{"formula": "Pb2Sn2SeTe3", "sg": "#160", "case": "substitutional antimony impurity at the tellurium site (next to 6 Sn), dopant: Sb, 8.33%", "xc": "r²SCAN", "calculated HOMO-LUMO energy gap ΔE_HL [eV]": 0.000}
{"formula": "alpha-caesium perrhenate", "sg": "#141", "xc": "DFT-LDA", "average volume per atom [Å³ per atom]": 19.3}
{"formula": "AlB2PAs2", "sg": "#44", "case": "neutral antisite boron on the arsenic sublattice, calculated in a cell of 30 atoms", "xc": "HSE", "calculated width of the largest electronic gap close to E_F [eV]": 0.914, "calculated HOMO-LUMO energy gap ΔE_HL [eV]": 0.000}
{"formula": "In4Al2P3As3", "sg": "#25", "case": "substitutional tin impurity at the phosphorus site (site 2 of 3), 1/6 substitution", "xc": "HSE", "remark": "doubtful: it includes the strain energy of another functional's geometry", "substitution energy E_sub [eV]": 2.23}
{"formula": "Rb3RhH6 (rubidium rhodium hydride)", "sg": "#225", "xc": "GGA-PBEsol", "B_0 [GPa]": 25}
{"formula": "Mg2La3In4 intermetallic", "sg": "#12", "xc": "GGA-PBEsol", "lowest zone-center optical phonon frequency (negative if imaginary) [cm^-1]": 34.78}
{"formula": "Y2Rh3Si (yttrium rhodium silicide)", "sg": "#194", "case": "(10-10) slab, thickness t = 14.2 Å", "xc": "optB88-vdW", "remark": "doubtful: it includes the strain energy of another functional's geometry", "surface formation energy [J/m²]": 1.86}
{"formula": "CrRh2", "sg": "Cmcm", "case": "(010) surface, 20.5 Å film", "xc": "r2SCAN+rVV10", "work function [eV]": 5.06}
{"formula": "A15 V3Pd", "sg": "Pm-3n", "case": "Ru substituting for Pd, 1 in 8", "xc": "r²SCAN", "a [Å]": 4.776, "mean dopant–neighbour distance over the 12 closest atoms [Å]": 2.641, "volumetric strain based on volume per atom [%]": -0.304}
{"formula": "AcHO2 (100) surface", "sg": "#11", "case": "thickness t = 13.0 Å", "xc": "r2SCAN+D3(BJ)-ATM", "ionization energy [eV]": 4.62}
{"formula": "CsK2Br3", "sg": "P-3m1", "xc": "DFT-LDA", "electron effective mass m* [mₑ]": 0.36}
{"formula": "Nb (columbium)", "sg": "#227", "experimental value": "Nb (Im-3m): volume = 17.98 Å³/atom (diffraction)", "xc": "GGA-PBEsol", "average volume per atom [Å³ per atom]": 18.2}
{"formula": "MgCu2In2S5 (magnesium copper indium sulfide)", "sg": "#8", "case": "(010) slab, thickness t = 3.9 Å", "xc": "PET-MAD-S 1.6 (machine-learned potential)", "surface formation energy [J/m²]": 0.46}
{"formula": "Ir8Co intermetallic", "sg": "#139", "case": "(100) slab, thickness t = 12.1 Å", "xc": "r²SCAN", "remark": "doubtful", "work function [eV]": 4.86}
{"formula": "CsSnFBr2", "sg": "#11", "xc": "GGA-PBEsol", "remark": "without LO-TO splitting", "highest optical phonon frequency at Γ [cm^-1]": 422}
{"formula": "Hf4GePN2", "sg": "#187", "case": "neutral interstitial helium atom, 32-atom supercell, referenced to the pure elements", "xc": "MACE-MPA-0 (machine-learned potential)", "formation energy E_f [eV]": 0.46}
{"formula": "Pd6AuIn8", "sg": "R-3", "case": "neutral Au-on-Pd antisite, 30-atom cell, from the pure elements", "xc": "HSE", "remark": "doubtful: it includes the strain energy of another functional's geometry", "formation energy E_f [eV]": 0.81}
{"formula": "SrRh2Zn2", "sg": "I4/mmm", "case": "(100) surface, 4.3 Å film", "xc": "GGA-PBEsol", "surface formation energy [J/m²]": 1.18}
{"formula": "LiTiCo4Si2 (lithium titanium cobalt silicide)", "sg": "#123", "xc": "GGA-PBEsol", "average volume per atom [Å³ per atom]": 10.6}
{"formula": "Cs2LiRhCl6", "sg": "P-3m1", "case": "neutral O interstitial, 30-atom cell, from the pure elements", "xc": "GGA-PBEsol", "formation energy E_f [eV]": 0.50}
{"formula": "Ti4N2PSb", "sg": "P-6m2", "case": "neutral Ti-on-Sb antisite, 32-atom cell", "xc": "optB88-vdW", "electronic DOS in a window of about ±0.4 eV centered on the Fermi energy [states/eV per atom]": 0.583}
{"formula": "Sc4GaAl2N7 (scandium gallium aluminum nitride)", "sg": "#8", "case": "neutral scandium-site vacancy (site 1 of 4), calculated in a cell of 28 atoms", "xc": "HSE", "remark": "doubtful: the moment doesn't fit the electron count, so bands are partly filled on this k-mesh", "calculated width of the largest electronic gap close to E_F [eV]": 1.371, "calculated HOMO-LUMO energy gap ΔE_HL [eV]": 0.000, "net spin magnetization integrated over the cell [μB]": 1.5, "highest spin moment of any atom [μB]": 0.402}
{"formula": "Sc5As4Se", "sg": "C2/m", "xc": "r²SCAN", "a [Å]": 6.696, "b-axis length [Å]": 19.36, "unit-cell parameter c [Å]": 3.870}
{"formula": "CaPtAl2 intermetallic", "sg": "#160", "xc": "WC", "electronic DOS in a window of about ±0.4 eV centered on the Fermi energy [states/eV per atom]": 0.417}
{"formula": "ordered Cd0.2Zn0.8O", "sg": "#119", "case": "substitutional gallium impurity at the cadmium site, 1/5 substitution", "xc": "r2SCAN+rVV10", "substitution energy E_sub [eV]": -1.66}
{"formula": "Mg2La3Pt2AuIn", "sg": "Amm2", "case": "(010) surface, 13.2 Å film", "xc": "MACE-MPA-0 (machine-learned potential)", "surface formation energy [J/m²]": 0.95}
{"formula": "HfMoO4 (hafnium molybdenum oxide)", "sg": "#65", "case": "neutral hafnium-site vacancy, calculated in a cell of 24 atoms", "xc": "DFT-LDA", "electronic DOS in a window of about ±0.4 eV centered on the Fermi energy [states/eV per atom]": 0.450, "spin polarization ratio near the Fermi energy [%]": 17.31, "net spin magnetization integrated over the cell [μB]": 1.603, "highest spin moment of any atom [μB]": 0.698}
{"formula": "BaIrGe (barium iridium germanide)", "sg": "#198", "case": "substitutional cesium impurity at the barium site, 1/8 substitution", "xc": "r2SCAN+SOC", "electronic DOS in a window of about ±0.4 eV centered on the Fermi energy [states/eV per atom]": 0.584}
{"formula": "Ca2Au2PSb", "sg": "#156", "xc": "PET-OMat-S (machine-learned potential)", "E_f [eV atom⁻¹]": -0.80}
{"formula": "Pd8AuSn2", "sg": "Immm", "case": "(001) surface, 6.0 Å film", "xc": "r²SCAN", "surface formation energy [J/m²]": 1.51}
{"formula": "Hf3PtSe8", "sg": "C2/m", "case": "neutral H interstitial, 36-atom cell, from the pure elements", "xc": "r²SCAN", "remark": "doubtful: it includes the strain energy of another functional's geometry", "formation energy E_f [eV]": 0.90}
{"formula": "ordered Ga0.75Al0.25Se", "sg": "#156", "xc": "PET-MAD-S 1.6+D3(BJ) (machine-learned potential)", "E_f [eV atom⁻¹]": -0.72}